| Compound | Symmetry | Case | Theory | Transverse speed of sound in a polycrystal [km/s] | Elastic Debye temperature [K] | expt. |
|---|---|---|---|---|---|---|
| LiNbS2 | P3m1 | - | SevenNet-0 (machine-learned potential) | 2.377 | 314.1 | - |
| GaN4Sc2Y | #47 | - | GGA-PBEsol | 4.611 | 673.6 | - |
| ordered AlP0.25As0.75 | #25 | - | r2SCAN meta-GGA | 3.719 | 437.3 | - |
| ZrHf3O8 | P2/m | - | DFT-LDA | 3.512 | 507.9 | - |
| 6H-SiC | P63mc | started as P63mc | GGA-PBEsol | 7.594 | 1141 | Debye temperature = 1200 K (6H, 300 K); SiC (phase not stated): transverse speed of sound = 7.49 km/s |
| SnGe | P-3m1 | - | GGA-PBEsol | 1.950 | 212.3 | - |
| O2Ti | #154 | - | GFN1-xTB (tight binding) | 2.127 | 278.9 | O2Ti (phase not stated): transverse speed of sound = 5.15 km/s (isotropic average), Debye temperature = 760 K (limit as T approaches 0 K) |
| O4SiTi | #65 | - | DFT-LDA | 5.972 | 953.2 | - |
| hexagonal O3W | #191 | - | GGA-PBEsol | 4.269 | 570.5 | O3W (phase not stated): Debye temperature = 380 K (1 to 55 K, calorimetric, heat capacity) |
| AlCa2Sb | #38 | - | DFT-LDA | 2.797 | 308.8 | - |
| CaLi2Si | #221 | - | MACE-MPA-0 (machine-learned potential) | 3.123 | 380.3 | - |
| cubic HfO2 | #225 | - | GGA-PBE | 3.248 | 487.9 | HfO2 (P21/c): Debye temperature = 484 K (polycrystal, from elastic constants, from sonic-resonance elastic moduli) |
| MoN4Zn3 | #4 | - | PET-OMAD-S (machine-learned potential) | 2.912 | 420.6 | - |
| Mg | #225 | - | GGA-PBEsol | 2.982 | 351.1 | Mg (P63/mmc): transverse speed of sound = 3.15 km/s, Debye temperature = 388 K (from elastic constants, ultrasonic elastic constants at low temperature) |
| GeHfO8SiSn | #44 | - | GGA-PBEsol | 4.081 | 619.4 | - |
| AuTh | #63 | - | r2SCAN meta-GGA | 1.312 | 149.0 | - |
| MgSe4SnZn | #39 | - | PET-OMAD-S+D3(BJ) (machine-learned potential) | 1.783 | 203.2 | - |
| Al3As2P | #119 | - | GGA-PBEsol | 3.551 | 419.6 | - |
| Cu2S3SeSnZn | #5 | - | SevenNet-l3i5+D3(BJ) (machine-learned potential) | 2.038 | 250.5 | - |
| IrSi2Ti | #47 | - | GGA-PBEsol | 1.981 | 281.2 | - |
| ordered W0.5Mo0.5 | #65 | - | r2SCAN meta-GGA | 3.097 | 411.1 | - |
| ordered AlP0.5As0.5 | #160 | - | GGA-PBEsol | 3.744 | 442.0 | - |
| wurtzite AlP | - | - | GGA-PBEsol | 4.339 | 526.4 | AlP (F-43m): Debye temperature = 687 K (300 K) |
| Sn2CGe | P-4m2 | - | GGA-PBEsol | 2.477 | 295.2 | - |
| CuGaSSe | #40 | - | PET-OMAD-S (machine-learned potential) | 2.355 | 290.2 | - |
| ordered Na0.5Li0.5S | #164 | - | MACE-MPA-0+D3(BJ) (machine-learned potential) | 2.316 | 293.2 | - |
| ordered TiGa0.5Al0.5 | #65 | - | GGA-PBEsol | 3.739 | 496.3 | - |
| Hf2N3V | #11 | - | PET-OMat-S (machine-learned potential) | 3.412 | 510.3 | - |
| C3NbTaV | #164 | ordering with P-3m1 symmetry, 33% of pairs unlike | PET-MAD-S 1.6 (machine-learned potential) | 4.049 | 610.7 | - |
| GeHfO4 | #14 | - | GGA-PBE | 3.703 | 549.1 | - |
| C3Ta2V | #15 | - | PET-OMat-S (machine-learned potential) | 3.871 | 581.8 | - |
| zinc blende ClCu | #216 | R3m before relaxation | RPBE | 1.663 | 200.9 | transverse speed of sound = 1.456 km/s (zincblende, Hill average from single-crystal stiffnesses, ultrasonic pulse), Debye temperature = 179.3 K (calorimetric, heat capacity at 2-16 K extrapolated to 0 K) |